First-principles data

formula; symmetry; system; method; remark; top optical phonon [cm⁻¹]; experiment
KCNTe; Pbcm, orthorhombic; -; SevenNet-0 (machine-learned potential); without LO-TO splitting; 1937; -
ZnMoSe4; P2/c, monoclinic; -; PET-OMAD-S (machine-learned potential); without LO-TO splitting; 267; -
Co4CuNiAl2; Cmmm; -; MACE-MPA-0 (machine-learned potential); without LO-TO splitting; 320; -
Ir2Pt7; P-31m, trigonal; -; DFT (PBEsol); without LO-TO splitting; 177; -
IrSbTe; P21/c; -; DFT (PBEsol); without LO-TO splitting; 228; -
zinc-blende mercury selenide; F-43m, cubic; -; MACE-MPA-0+D3(BJ) (machine-learned potential); without LO-TO splitting; 116; highest zone-centre phonon 132 cm⁻¹ (far-infrared reflectivity)
Ru2CuAl2Ga; I4/mmm, tetragonal; -; PET-OMat-S (machine-learned potential); without LO-TO splitting; 373; -
NbMnPtAl; F-43m, cubic; -; MACE-MPA-0 (machine-learned potential); without LO-TO splitting; 259; -
Sr2AuGa; Amm2, orthorhombic; -; MACE-MPA-0 (machine-learned potential); "doubtful: it relaxed to a cell whose proportions differ from the given one's by over 8%; without LO-TO splitting"; 135; -
Co4Pd3Cu; Immm, orthorhombic; -; EAM (force field); without LO-TO splitting; 266; -
rock-salt YS; Fm-3m; -; DFT (LDA); without LO-TO splitting; 309; -
MnPt4Cu3; Pmmm; -; MACE-MPA-0 (machine-learned potential); without LO-TO splitting; 215; -
TiInF6; R-3m, rhombohedral; -; DFT (r2SCAN); without LO-TO splitting; 618; -
Ta3Si5Ge; C2, monoclinic; -; DFT (PBEsol); without LO-TO splitting; 407; -
Cu5Ir; Cmmm; -; PET-OMat-S (machine-learned potential); without LO-TO splitting; 238; -
Cd3Be2STe4; Cm, monoclinic; -; PET-OMAD-S (machine-learned potential); without LO-TO splitting; 540; -
calcium cyanamide; I-42d, tetragonal; -; DFT (PBEsol); without LO-TO splitting; 2071; CaCN2 (R-3m): highest zone-centre phonon 2031 cm⁻¹ (powder, IR absorption)
anti-CdCl2-type cesium oxide; -; -; DFT (PBEsol); without LO-TO splitting; 287; -
MgSb4; P21/c, monoclinic; -; PET-MAD-S 1.6 (machine-learned potential); without LO-TO splitting; 240; -
InAl5P6; C222, orthorhombic; -; GFN1-xTB (tight binding); without LO-TO splitting; 395; -
tin disulfide; -; isolated sheet, strained -2.4% along both in-plane axes; DFT (PBEsol); without LO-TO splitting; 374; -
Mg2AuAlTe4; I-42m, tetragonal; -; vdW-DF-cx; without LO-TO splitting; 307; -
Li2CdSiS2Te2; C2, monoclinic; -; DFT (r2SCAN); without LO-TO splitting; 507; -
AuAlS2; I-42d; -; vdW-DF3-opt1; without LO-TO splitting; 439; -